DFT results

HSE06@PBE predicts that N2OZr2 (space group I4/mmm, tetragonal) has a calculated lowest direct bandgap of 3.291 eV. SevenNet-l3i5 (machine-learned potential) gives HfO8PbSi2 (space group Pmmm, orthorhombic) (remark: without LO-TO splitting) a highest optical phonon frequency at Γ of 855 cm^-1. GGA-PBEsol predicts that Sr2RuGeO6 (space group I4/m) has a volumetric mass density of 6.390 g cm⁻³, a mean NN distance of 2.039 Å, a unit-cell edge length a of 5.430 Å, a lattice parameter c of 7.843 Å and an average distance from the Ge site to its 6 nearest neighbors of 1.903 Å. DFT-LDA predicts that BiLiO2 (space group R-3m, rhombohedral) has an atomic volume of 12.8 Å^3/atom. Measurements on BiLiO2 (Ibam) find a volume of 14.51 Å³/atom (diffraction). GGA-PBEsol gives ScBi2FeO6 (space group R3) (remark: not the ground state) a ΔE_f of -1.82 eV/atom. DFT-LDA gives AsSbSi2Te5 (space group P3m1, trigonal) (P3m1 order with 40% unlike pairs) (remark: doubtful: it includes the strain energy of another functional's geometry) an E − E(P3m1 order, 20% unlike pairs) of -7.098 meV atom⁻¹. GGA-PBE gives Ag2AlAsCo2 (space group P3m1, trigonal) (+4.5% uniaxial strain along [0001]) (remark: doubtful) a net spin moment of 0.00 μB per atom. PET-OMat-S (machine-learned potential) gives GeSbScTe4 (space group I-4m2, tetragonal) (remark: without LO-TO splitting) a highest optical phonon frequency at Γ of 221 cm^-1.